Q: What does AMSET without the carriers' screening of phonons (r2SCAN's bands fitted to HSE06's, with spin-orbit coupling) give for BaSiP2 (No. 15)?
A: The μ_h (AMSET, 600 K) is 1 cm² V⁻¹ s⁻¹, the (S²σ)_max for hole doping (AMSET, T = 600 K) is 5.0 μW/(cm K²), the Seebeck coefficient calculated with AMSET at 600 K and a hole concentration of 10¹⁹ cm⁻³ is 556 uV/K, the maximum p-type thermoelectric figure of merit at 600 K (assumed κ_L) is 0.26, the μ_h (AMSET, 600 K, second-best axis) is 2 cm² V⁻¹ s⁻¹ and the inverse hole lifetime due to polar phonons in the impurity-free crystal at 600 K is 547.5 per ps.

Task: estimate the DD-r2SCANH with spin-orbit coupling result for In2TeSe (R3m).
Answer: excess of the smallest direct bandgap over the fundamental bandgap at the DD-r2SCANH level 0.00 eV

Task: estimate the HSE06 hybrid DFT result for BaLa2PdO5 (P4/mbm).
Answer: calculated min. direct gap 4.30 eV

Q: What does r2SCAN meta-GGA give for LiBa5Nb4O15 (No. 166)?
A: The shear modulus is 71 GPa and the Young's modulus E is 181 GPa.

Q: What does HSE06 hybrid DFT give for K2AgTaTe4 (No. 70)?
A: The calculated electronic band gap is 2.02 eV.

Q: What does r2SCAN meta-GGA give for B2 SrCd?
A: The atomic volume is 32.9 Å³/atom.
Experiment gives it a volume of 32.07 Å³/atom (diffraction).

Q: What does r2SCAN meta-GGA give for an α-YAl3(0001) slab?
A: The surface energy is 1.40 J m-2.

Task: estimate the r2SCAN meta-GGA result for RuTaO4 (No. 109).
Answer: ρ 8.54 g/cc, decomposition energy ΔE_d (compound minus competing phases) 33 meV atom⁻¹, cohesion energy 6.49 eV atom⁻¹ and N(E_F) 0.08 per eV per atom

Task: estimate the r2SCAN+rVV10 result for CsAlS2 (No. 15).
Answer: bulk modulus 20 GPa

Q: What does HSE06 hybrid DFT give for ordered Mg0.25Zn0.75O (No. 8)?
A: The calculated min. direct gap is 3.10 eV.
When Mg0.25Zn0.75O (alloy, wurtzite, P63mc) is measured, the band gap is 3.8 eV (film, 300 K, optical absorption).

Task: estimate the r2SCAN meta-GGA result for CsLaSe2 (R-3m).
Answer: total magnetic moment per atom 0.00 Bohr magnetons per atom

Q: What does r2SCAN meta-GGA give for a Li8CeO6(0001) slab (No. 148)?
A: The E_vac − E_VBM is 4.18 eV.

Q: What does r2SCAN+rVV10 give for BaCuSn2 (Cmcm)?
A: The ρ is 6.77 g/cc, the decomposition energy ΔE_d (compound minus competing phases) is 18 meV atom⁻¹, the cohesion energy is 3.85 eV atom⁻¹ and the N(E_F) is 0.43 per eV per atom.

Q: What does r2SCAN+U give for Cu2Nb2O7 (P-1)?
A: The bulk modulus is 75 GPa.

Task: estimate the r2SCAN meta-GGA result for Ta5Sb4 (No. 87).
Answer: ρ 12.18 g/cc, decomposition energy ΔE_d (compound minus competing phases) -36 meV atom⁻¹, cohesion energy 5.76 eV atom⁻¹ and N(E_F) 0.40 per eV per atom

Task: estimate the r2SCAN meta-GGA result for a hcp Hf(10-13) slab (No. 194).
Answer: surface energy 2.09 J m-2

Task: estimate the r2SCAN meta-GGA result for MgZrO3 (No. 148).
Answer: ε_s 15.2

Task: estimate the r2SCAN+rVV10 result for SrAu2GeSe4 (No. 23).
Answer: total magnetic moment per atom 0.00 Bohr magnetons per atom

Q: What does r2SCAN meta-GGA give for D1a WNi4?
A: The E_form is -0.06 eV atom⁻¹.

Q: What does Boltzmann equation in PET-MAD, on a structure that the potential relaxed and DFT didn't give for Ga2SiTe (No. 122) (temperature: 300)?
A: The average phonon thermal conductivity at 300 K from Boltzmann transport with an ML potential is 13.56 W/(m K), the lattice thermal conductivity along the most conductive direction at 300 K from the Boltzmann transport equation with a machine-learned potential is 14.02 W/(m K), the lowest principal lattice thermal conductivity (LTC) at 300 K from a phonon BTE calculation with a machine learning potential (MLP) is 12.64 W/(m K), the anisotropy factor κ_lat(max)/κ_lat(min) at T = 300 K from the BTE with MLIP force constants is 1.11, the Tr(κ_L)/3 of the isotope-pure crystal at 300 K from the phonon Boltzmann equation with an ML interatomic potential is 13.98 W/(m K) and the mean relative phonon linewidth at 300 K (BTE, machine-learning potential) is 0.52 %.

Task: estimate the strained cells' levels (r2SCAN, without spin-orbit coupling) result for Ag2In2TeS3 (No. 5).
Answer: DP constant for holes 2.5 eV

Task: estimate the r2SCAN meta-GGA result for Ti5CN4 (No. 166).
Answer: E_form -1.76 eV atom⁻¹

Task: estimate the strained cells' stresses (r2SCAN+rVV10) result for Mg2CdZn2Te5 (No. 119).
Answer: AMSET input longitudinal modulus 66 GPa

Task: estimate the a photodiode's simulation (drift-diffusion, with HSE06's gap and AMSET on r2SCAN's bands) result for AsS2 (P21) (remark: for evenly absorbed light, since the calculation absorbs none).
Answer: photodiode cut-off frequency 8.99 GHz and photodiode saturation current density 2632.5 A/cm²